Computed values

| Compound | Space group | System | Theory | Remark | Result | lab value |
|---|---|---|---|---|---|---|
| Ag10NiPdSn4 | Fmm2 | - | PBEsol | - | DOS near E_F (about ±0.4 eV) 0.340 states/eV per atom; mixing energy relative to Ag5NiSn2 and Ag5PdSn2 in the Pmm2 structure 0.028 meV/atom | - |
| hexagonal ordered W0.5Mo0.5Se2 | P-6m2, no. 187 | V_Mo^{×}, 24-atom supercell at +0.75% equibiaxial strain parallel to (0001), pure elements as reservoirs | PET-OMat-S+D3(BJ) (machine-learned potential) | - | formation energy E_f 4.93 eV | - |
| GeSiO4 | P-421m | (100) surface, 4.4 Å film | PBE | - | surface energy 0.21 J/m^2 | - |
| GaSn | P63/mmc | (10-10) surface, 15.3 Å film | PBE | - | surface energy 0.40 J/m^2 | - |
| SnGeO4 | P21/c | (010) surface, 7.0 Å film | MACE-MPA-0 (machine-learned potential) | - | surface energy 0.96 J/m^2 | - |
| (001)-oriented tetragonal Ba2O4Ti surface | I4/mmm, no. 139 | thickness t = 20.2 Å | HSE06 | - | theoretical minimum direct band gap 3.273 eV | - |
| tetragonal ordered Cu2Sb0.5As0.5 | P4mm, no. 99 | P_As, 1 of 4 replaced | PBEsol | - | DOS near E_F (about ±0.4 eV) 0.294 states/eV per atom | - |
| triclinic AuBrI2Rb | P-1, no. 2 | - | PBEsol | - | Hill-averaged shear modulus G_H 4.44 GPa; polycrystalline Young's modulus (Hill) 11.96 GPa; highest Γ-point phonon frequency of the simulation cell 228.3 cm-1; mixing energy relative to RbAuI3 and RbAuBr3 in the C2/m structure 3.722 meV/atom; ν_VRH 0.348; longitudinal wave velocity of the polycrystalline aggregate 1.855 km/s | - |
| (001)-oriented monoclinic PdSSe surface | P2_1/c, no. 14 | thickness t = 11.4 Å | PBEsol | - | surface energy 0.70 J/m^2 | - |
| (100)-oriented tetragonal CuNaSe surface | P4/nmm, no. 129 | thickness t = 10.1 Å | revPBE | - | IP 3.33 eV | - |
| rock-salt HfN | - | V_Hf^{×}, N-rich limit, 32-atom supercell | rev-vdW-DF2 | doubtful: it includes the strain energy of another functional's geometry | formation energy E_f -1.78 eV | - |
| (100)-oriented orthorhombic Ag3Sn surface | Pmmn, no. 59 | thickness t = 7.1 Å | LDA | - | average nearest-neighbor distance 2.876 Å; film thickness measured between the outermost atomic centers 4.998 Å; minimum nearest-neighbour distance 2.814 Å | - |
| Se5S4 | P1 | - | PBEsol+D3 | - | average electron effective mass 0.21 m₀ | - |
| cubic GaLi2Rh | F-43m, no. 216 | - | PBEsol | - | DOS near E_F (about ±0.4 eV) 0.331 states/eV per atom | - |
| rhombohedral CdCl2 | R-3m, no. 166 | 2D form, 1-layer-thick film | PBE+D3(BJ) | - | average electron effective mass 0.47 m₀ | - |
| (110)-oriented rock-salt BaSe surface | Fm-3m, no. 225 | thickness t = 18.9 Å | r2SCAN | - | IP 4.05 eV | BaSe (cubic, Fm-3m): ionisation energy = 4.7 eV (298 K, photoelectric threshold) |
| 3R-MoS2 | - | 2D form, 1-layer-thick film | r2SCAN+rVV10 | - | harmonic mean of the directional hole effective masses 0.561 m₀ | - |
| diamond-cubic Ge | Fd-3m | (001) surface, 13.0 Å film, hydrogen-capped | LDA | doubtful: it includes the strain energy of another functional's geometry | E_surf with the bulk solid and H2 molecules as reference states 0.371 J/m^2 | - |
| (0001)-oriented ilmenite FeO3Ti surface | R-3, no. 148 | thickness t = 9.2 Å | r2SCAN | - | surface energy 0.74 J/m^2 | - |
| (11-20)-oriented rhombohedral GeSe surface | - | thickness t = 21.5 Å | HSE06@PBE | - | theoretical minimum direct band gap 0.672 eV | bulk GeSe (Pnma): smallest direct gap = 1.15 eV (single crystal, room-temperature absorption) |
| GeS | - | sheet | PBE | - | theoretical maximum bandgap in the neighbourhood of the Fermi energy 1.742 eV; theoretical highest occupied to lowest unoccupied eigenvalue gap 1.742 eV | - |
| rhombohedral Pb3SSe4Sn2 | R3m, no. 160 | - | MACE-MPA-0 (machine-learned potential) | - | wavenumber of the lowest-lying optical phonon at the Brillouin zone centre (negative if imaginary) 22.08 cm-1 | - |
| MgO | Fm-3m | (110) surface, 4.5 Å film | HSE06@PBE | - | theoretical minimum direct band gap 2.894 eV | bulk MgO (rocksalt, Fm-3m): band gap = 7.5 eV (approximate value) |
| ZrTiC2 | R-3m | (11-20) surface, 9.6 Å film | LDA | - | DOS near E_F (about ±0.2 eV) 0.370 states/eV per atom | - |